| formula | space group | system | functional | remark | cell volume per atom [Å³ per atom] | lab value |
|---|---|---|---|---|---|---|
| PtTaF6 | C2/m | - | r2SCAN+rVV10 | - | 14.4 | - |
| HfZr2PtAu2Al3 | Amm2 | -4.5% (001) biaxial strain | optB88-vdW | - | 17.5 | - |
| Ti3W3Al2C4 | P3m1 | -1.6% uniaxial deformation along [0001] | DFT (r2SCAN) | - | 12.1 | - |
| PdAgSn6 | R-3 | - | DFT (r2SCAN) | - | 25.0 | - |
| HfZrNiCo | F-43m | - | DFT (r2SCAN) | doubtful: a missing or small moment may come from starting with too little spin, or none | 15.8 | - |
| strontium tellurite (SrTeO3) | P2_1/c | - | DFT (PBEsol) | - | 16.8 | SrTeO3 (C2): volume = 17.89 Å³/atom (295 K, diffraction) |
| RaSnCl6 | R-3 | - | hybrid DFT (HSE06) | - | 28.3 | - |
| Zn3STe2 | C222 | C222 site ordering | DFT (r2SCAN) | - | 23.1 | - |
| YAl3N4 | R3m | - | DFT (PBEsol) | - | 12.1 | - |
| Hf2InP | P6_3/mmc | - | SevenNet-0 (machine-learned potential) | - | 20.6 | - |
| Fe2Ni7 | P-62m | -1.2% (10-10) biaxial strain | DFT (PBEsol) | - | 10.5 | - |
| cadmium zirconate (CdZrO3) | R-3 | - | DFT (r2SCAN) | - | 13.3 | - |
| CoPtSi4 | P4/mmm | - | LAK | - | 14.2 | - |
| La2Fe4AsPN2 | Amm2 | without spin polarization | vdW-DF2 | - | 15.2 | - |
| MgSnS3 | C2/c | - | DFT (PBEsol) | - | 22.5 | - |
| Fe2OsB3 | R32 | - | HISS | - | 8.6 | - |
| Fe5AlSi4 | P4/mmm | - | DFT (PBEsol) | - | 10.4 | - |
| Y2TaN3O | Immm | at 5 GPa | hybrid DFT (HSE06) | - | 13.2 | - |
| SrCd6ZnAg3 | Amm2 | at 4 GPa | PET-OMAD-S (machine-learned potential) | - | 20.2 | - |
| Ca2IrO4 | I4/mmm | - | DFT (LDA) | - | 12.2 | Ca2IrO4 (P-62m): volume = 11.70 Å³/atom (diffraction) |
| HfNbGaC | P-6m2 | - | DFT (PBEsol) | - | 14.9 | - |
| HfTa4MoSi4 | P4/m | - | DFT (r2SCAN) | - | 15.7 | - |
| Ca5Ga2P4 | Cmce | at 8 GPa | DFT (r2SCAN) | - | 23.1 | - |
| ordered Hf0.25Zr0.75N | C2/m | +1.5% uniaxial deformation along [100] | DFT (r2SCAN) | - | 12.0 | - |